Simulation summary

revPBE run on Cs2HfF6 (caesium hexafluorohafnate) in No. 164 finished: E_form = -3.35 eV/atom
PBE run on NaGe3P3 in No. 26 finished: E_form = -0.19 eV/atom
BLYP run on CrB-type yttrium monosilicide finished: E_form = -0.72 eV/atom [experimental value: formation enthalpy = -135 kJ/mol, or -0.698 eV/atom (298 K)]
PBE run on rock-salt terbium(III) nitride finished: E_form = -1.63 eV/atom [experimental value: formation enthalpy = -350 kJ/mol (powder, 298 K, oxide melt solution calorimetry)]
rev-vdW-DF2 run on La3S4 in No. 220 finished: E_form = -2.31 eV/atom [experimental value: formation enthalpy = -401 kcal/mol, or -2.48 eV/atom (298 K)]
RPBE run on X2 phase yttrium oxyorthosilicate finished: E_form = -3.20 eV/atom [experimental value: formation enthalpy = -2868 kJ/mol (high-temperature drop solution calorimetry)]
B3LYP run on zinc-blende mercury(II) selenide in No. 216 finished: E_form = -0.18 eV/atom [experimental value: formation enthalpy = -57 kJ/mol (α, 298.15 K, third-law evaluation, uncertainty 20, torsion-effusion vapour pressure)]
r2SCAN+D3 run on marcasite FeTe2 in Pnnm finished: E_form = -0.11 eV/atom [experimental value: formation enthalpy = -17.3 kcal/mol (ε, 298 K)]
HSE06+D3 run on InI (indium monoiodide) in No. 63 finished: E_form = -0.49 eV/atom [experimental value: formation enthalpy = -116.3 kJ/mol (298 K)]
LAK run on LaOs2 in No. 194 finished: E_form = -0.05 eV/atom
BEEF-vdW run on tetragonal CsAuI3 perovskite finished: E_form = -0.76 eV/atom
PBE run on A15 Nb3Pb in Pm-3n finished: E_form = 0.12 eV/atom [experimental value: formation enthalpy = -41.6 kJ/mol (high-temperature direct synthesis calorimetry)]
vdW-DF3-opt2 run on KAg2PS4 in I-42m finished: E_form = -0.51 eV/atom
OFR2 run on NaCl-type thorium monosulphide finished: E_form = -1.95 eV/atom [experimental value: formation enthalpy = -94.5 kcal/mol (single crystal, 298 K)]
RPBE run on hausmannite (manganomanganic oxide) finished: E_form = -1.55 eV/atom [experimental value: formation enthalpy = -1387 kJ/mol (298 K)]
PBEsol run on rock-salt LiBr in Fm-3m finished: E_form = -1.56 eV/atom [experimental value: formation enthalpy = -83.9 kcal/mol, or -1.82 eV/atom (NaCl type, 298 K)]
vdW-DF3-opt2 run on pyrite-type OsS2 in Pa-3 finished: E_form = -0.48 eV/atom [experimental value: formation enthalpy = -146.4 kJ/mol, or -0.50592 eV/atom (298 K)]
HSEsol run on copper(II) aluminate spinel finished: E_form = -2.50 eV/atom [experimental value: formation enthalpy = -1824 kJ/mol (powder, DSC of the reaction with CO)]
BEEF-vdW run on In4Te3 in Pnnm finished: E_form = -0.30 eV/atom [experimental value: formation enthalpy = -235.5 kJ/mol (powder, 298.15 K, bomb calorimetry of the reaction with Te to InTe)]
r2SCAN+D3 run on Ta2AlC MAX phase in P63/mmc finished: E_form = -0.60 eV/atom
revPBE+D3 run on Zn3In2S6 in No. 156 finished: E_form = -0.66 eV/atom
r2SCANh run on CuSCN in Pbca finished: E_form = 0.12 eV/atom
RPBE run on KV2O4(IO3)3 in No. 46 (remark: it relaxed far from the starting structure) finished: E_form = -1.04 eV/atom
rev-vdW-DF2 run on rhombohedral lanthanum aluminium oxide in No. 167 finished: E_form = -3.53 eV/atom [experimental value: formation enthalpy = -1801.6 kJ/mol (perovskite, 298 K)]
B3LYP run on B20 iron monogermanide finished: E_form = 0.26 eV/atom
r2SCANh run on cubic silicon diphosphide finished: E_form = -0.14 eV/atom
LDA run on LiClO4 (lithium perchlorate) in No. 62 finished: E_form = -0.94 eV/atom [experimental value: formation enthalpy = -381 kJ/mol, or -0.6581 eV/atom (298.15 K)]
revPBE run on Eu3Fe5O12 (EuIG) in No. 230 finished: E_form = -1.81 eV/atom
revPBE+D3 run on orthorhombic yttrium monoaluminate finished: E_form = -3.34 eV/atom [experimental value: formation enthalpy = -1813.4 kJ/mol, or -3.7589 eV/atom (perovskite, 298 K)]
LAK run on Co2FeSi in No. 225 finished: E_form = -0.32 eV/atom [experimental value: formation enthalpy = -154 kJ/mol, or -0.398 eV/atom (powder, 298 K, high-temperature direct synthesis calorimetry)]
rev-vdW-DF2 run on tetragonal dimolybdenum nitride finished: E_form = -0.39 eV/atom [experimental value: formation enthalpy = -81.89 kJ/mol (powder, 298 K, combustion calorimetry)]
BLYP run on β-iron disilicide finished: E_form = -0.17 eV/atom [experimental value: formation enthalpy = -19.4 kcal/mol (β-lebeauite, 298 K)]